## W2Ru5SiB2 (P4/mbm)
r²SCAN results
heat of formation: -0.40 eV atom⁻¹

## RhPt2Ga2 (P-3m1, trigonal)
r²SCAN results
hyperbolic window width: 0.00 eV
⟨ε2^inter⟩ (800–2500 nm): 25

## Mg3Ir2In3 (P-62m)
r²SCAN results
Vzz(Mg): 2.49 ×10²¹ V/m²
ηQ(Mg): 0.65
absolute value of the nuclear quadrupole coupling constant of magnesium: 12.0 MHz
highest Mg NQR frequency: 3.36 MHz
Vzz(In): 11.3 ×10²¹ V/m²
ηQ(In): 0.93

## SrAu4Cd2 (I4/mmm, tetragonal)
r²SCAN results
real part of the dielectric constant at a wavelength of 633 nm: -13
imaginary part of the dielectric function at 633 nm: 28

## ScPd2Pt (P4/mmm, tetragonal)
r²SCAN results
average volume per atom: 15.7 Å³ per atom

## C16H20Cl2NiO10 (P-1, triclinic)
r2SCAN+rVV10 results
elastic stiffness constant C44: 6.0 GPa
elastic stiffness constant C55: 16.0 GPa
elastic stiffness constant C66: 7.4 GPa
elastic stiffness constant C14: -4.9 GPa
elastic stiffness constant C15: -9.1 GPa
elastic stiffness constant C16: 4.8 GPa

## Li3Fe2TiO6 (P-1)
r2SCAN+U results
electron effective mass in a direction tilted 2 degrees from the a axis: 3.3 m_0
electron effective mass at 4° from the normal to the ac plane: 13 m_0

## FrCeS2 (R-3m, rhombohedral)
r2SCAN+rVV10 results
me* (∥ ab): 0.66 m_0
conduction-band effective mass along c: 0.70 m_0

## Na4H3Cl (R-3m)
r²SCAN results
Vzz(Cl): 4.28 ×10²¹ V/m²
ηQ(Cl): 0.00
absolute value of the nuclear quadrupole coupling constant of chlorine: 8.46 MHz
highest Cl NQR frequency: 4.23 MHz

## Cs3Hg2F9 (P-3m1, trigonal)
HSE06 results
magnitude of the largest Hg magnetic moment within atomic spheres: 0.27 μ_B
magnitude of the largest F magnetic moment within atomic spheres: 0.23 μ_B

## La2Cu3Ga4Ge (P-4m2, tetragonal)
r²SCAN results
ε2 at 3 eV excluding the intraband (Drude) term: 13
ε2 at 5 eV excluding the intraband (Drude) term: 8.8

## RaSrPb2O6 (Pmc21)
r²SCAN results
conduction-band effective mass along c: 0.50 m_0
electron m* (∥ a): 0.59 m_0
electron effective mass along [010]: 0.76 m_0

## ZnSb2F8 (C2/m, monoclinic)
r2SCAN+rVV10 results
electron effective mass m*: 1.10 m_0

## CrRu6Ga5 (Immm, orthorhombic), 99Ru nuclear gamma resonance (NGR) spectrum
r²SCAN results
site-averaged isomer shift δIS (rel. to Ru metal): -0.50 mm/s

## BaMnMoO6 (P312, trigonal)
r2SCAN+U results
total magnetic moment per atom: 0.33 Bohr magnetons per atom

## CaCu2F8 (I422, tetragonal)
HSE06 results
theoretical band-gap energy: 3.85 eV

## La2NiIrGe4 (Amm2, orthorhombic)
r²SCAN results
avg. Bader vol. (La): 21.8 Å³
avg. Bader vol. (Ni): 14.8 Å³
avg. Bader vol. (Ir): 22.6 Å³
avg. Bader vol. (Ge): 20.0 Å³

## Na6OTe2 (P-3m1, trigonal)
r²SCAN results
theoretical band-gap energy: 2.01 eV

## Ir2CrGa (I4/mmm, tetragonal)
r²SCAN results
absolute local spin moment on Cr including SOC: 2.47 μ_B

## La2CuGa (Fm-3m, cubic)
r²SCAN results
elastic stiffness constant C11: 74.1 GPa
elastic stiffness constant C12: 43.4 GPa
elastic stiffness constant C44: 22.1 GPa

## Ca4Au5Ga3 (Cm, monoclinic)
r²SCAN results
ρ × λ (worst axis): 42.4 ×10⁻¹⁶ Ω m²

## ScZr2Fe9 (R-3m, rhombohedral)
r²SCAN results
average volume per atom: 14.3 Å³ per atom

## PbSb2O6 (P-31m, trigonal)
HSE06 results
theoretical minimum vertical gap between the valence and conduction bands: 3.75 eV
bandgap calculated with spin–orbit coupling (SOC): 3.21 eV
theoretical minimum vertical band gap in the presence of SOC: 3.62 eV
observed: optical gap = 3.54 eV (taking the edge as indirect, at an unstated temperature, by diffuse reflectance, on a powder)

## RbAgHfTeSe2 (P21/m)
r2SCAN+rVV10 results
avg. Bader vol. (Rb): 27.3 Å³
avg. Bader vol. (Ag): 20.2 Å³
avg. Bader vol. (Hf): 13.8 Å³
avg. Bader vol. (Te): 40.3 Å³
avg. Bader vol. (Se): 33.1 Å³